Calculated properties

Cu2CdSiS2Te2 [C2]
functional: MS-PBEl
cell volume per atom: 23 Å³ per atom

Mo4GaGeC2 [P-6m2]
functional: GGA-PBEsol
cell volume per atom: 13 Å³ per atom

Na2CuPS4 [I-42m]
functional: SOGGA11
cell volume per atom: 24 Å³ per atom

W2Ru2Cu3Ni [Pmmm]
functional: r²SCAN
cell volume per atom: 13 Å³ per atom

InAl2P3 [C2/m]
functional: r²SCAN
cell volume per atom: 23 Å³ per atom

hafnium titanate (HfTiO4) [Pm]
functional: GGA-PBEsol
cell volume per atom: 10 Å³ per atom

Ta3WO8 [I4/mmm]
functional: HSE
cell volume per atom: 10 Å³ per atom

AgAl3Bi2Se2 [P-4m2]
functional: PET-OMat-S (machine-learned potential)
cell volume per atom: 29 Å³ per atom

Cu2ZnSnO4 [P-1], P-1 ordering
functional: GGA-PBEsol
cell volume per atom: 12 Å³ per atom

VPd7Ge2 [I4/mmm]
functional: GGA-PBEsol
cell volume per atom: 15 Å³ per atom

NiAl2 [C2/m], -0.75% (100) biaxial strain
functional: PET-MAD-S 1.6 (machine-learned potential)
cell volume per atom: 13 Å³ per atom

modified spinel zinc silicate, -2.4% (100) biaxial strain
functional: PET-MAD-S 1.6 (machine-learned potential)
cell volume per atom: 10 Å³ per atom
lab value: unstrained Zn2SiO4 (Imma): volume = 9.90 Å³/atom (diffraction)

Fe3GeO4 [I-42m]
functional: GGA-PBEsol
remark: not the ground state
cell volume per atom: 13 Å³ per atom

t-selenium, +4.5% strain applied along the [11-20] axis
functional: r²SCAN+D3(BJ)
cell volume per atom: 27 Å³ per atom
lab value: unstrained Se (P3121): volume = 27.26 Å³/atom (diffraction)

C2Cl4N3P [Cmcm], +0.75% (010) biaxial strain
functional: r²SCAN+D3(BJ)
cell volume per atom: 20 Å³ per atom

CsVAs2O7 [C2]
functional: PET-OMat-S (machine-learned potential)
cell volume per atom: 20 Å³ per atom

RuCu2Al4 [Cmmm]
functional: LDA
cell volume per atom: 14 Å³ per atom

RhPd3Cu4 [I4/mmm]
functional: GGA-PBEsol
cell volume per atom: 13 Å³ per atom

bismuth sulfide (Bi2S3) [P21/c]
functional: r²SCAN+D3(BJ)
cell volume per atom: 25 Å³ per atom
lab value: Bi2S3 (Pnma): volume = 25.35 Å³/atom (diffraction)

hexagonal iron germanide [P6/mmm], -3% strain applied along the [0001] axis
functional: r²SCAN
cell volume per atom: 14 Å³ per atom
lab value: unstrained FeGe (P213): volume = 12.89 Å³/atom (diffraction)

BaIrO2 [Cmcm], +1% (010) biaxial strain
functional: HSE12s
cell volume per atom: 17 Å³ per atom

ZrAgSi [I4/mmm]
functional: r²SCAN
cell volume per atom: 18 Å³ per atom

LaNiRuSi2 [P4/nmm]
functional: r²SCAN
cell volume per atom: 17 Å³ per atom

Zn2SeS [P-4m2]
functional: r²SCAN
cell volume per atom: 21 Å³ per atom

C6H5I2N [P212121], -1% (010) biaxial strain
functional: r²SCAN+D3(BJ)
cell volume per atom: 14 Å³ per atom
lab value: unstrained C6H5I2N (P212121): volume = 14.58 Å³/atom (200 K, diffraction)

SrCa2In4O9 [R32]
functional: GGA-PBEsol
cell volume per atom: 14 Å³ per atom

W3TaSe8 [P-6m2]
functional: GFN1-xTB (tight binding)
cell volume per atom: 19 Å³ per atom

MgIn2S4 [P63mc], -1% uniaxial strain along [1-100]
functional: rev-vdW-DF2
cell volume per atom: 24 Å³ per atom
lab value: unstrained MgIn2S4 (Fd-3m): volume = 21.80 Å³/atom (diffraction)

CoNi2Pd2 [I4/mmm]
functional: GGA-PBEsol
cell volume per atom: 12 Å³ per atom

V5Se4 [I4/m], at 4 GPa
functional: PET-OMat-S (machine-learned potential)
cell volume per atom: 15 Å³ per atom

ScGaAl2O6 [P-3m1]
functional: SevenNet-l3i5+D3(BJ) (machine-learned potential)
cell volume per atom: 10 Å³ per atom

In5AlP4Sb2 [P3m1]
functional: SevenNet-l3i5 (machine-learned potential)
cell volume per atom: 29 Å³ per atom